Calculated properties

Pb5Ge2Sn3 (Imm2, #44); WC; D(E) averaged from about 0.2 eV below to about 0.2 eV above EF 0.219 states/eV per atom
TiMo5Al2 (P-4m2); AM05; D(E) averaged from about 0.2 eV below to about 0.2 eV above EF 0.546 states/eV per atom
MoGa (R-3m, #166); r²SCAN-L; D(E) averaged from about 0.2 eV below to about 0.2 eV above EF 0.636 states/eV per atom; avg. Fermi velocity vF 5.634 10⁵ m/s; E − E(I41/amd) -49.55 meV atom⁻¹
PtCuGaZn (F-43m, #216), on the lattice of PtCuGaAl; HSE06; D(E) averaged from about 0.2 eV below to about 0.2 eV above EF 0.230 states/eV per atom; avg. Fermi velocity vF 13.72 10⁵ m/s
Fe3Ir2Ni5 (P3m1), +3% uniaxial strain along [0001]; v2-sregTM; D(E) averaged from about 0.2 eV below to about 0.2 eV above EF 1.163 states/eV per atom; spin polarization near EF -29.73 %; largest local spin magnetic moment μ_spin 2.656 μ_B
Zn8Pb (I4/mmm); r²SCAN; D(E) averaged from about 0.2 eV below to about 0.2 eV above EF 0.269 states/eV per atom
TaTiMn4B2 (Amm2, #38), +2.4% uniaxial strain along [100]; SOGGA; D(E) averaged from about 0.2 eV below to about 0.2 eV above EF 0.869 states/eV per atom; spin polarization near EF -16.59 %; largest local spin magnetic moment μ_spin 0.338 μ_B
CoPt3 (Pm-3m, #221), +1% uniaxial strain along [001], other dimensions held; MS-PBEl; D(E) averaged from about 0.2 eV below to about 0.2 eV above EF 1.383 states/eV per atom; avg. Fermi velocity vF 3.222 10⁵ m/s; spin polarization near EF -49.70 %; largest local spin magnetic moment μ_spin 2.196 μ_B [experiment: unstrained CoPt3 (Pm-3m): ordered moment 1.64 μB (for Co, polarized neutron diffraction)]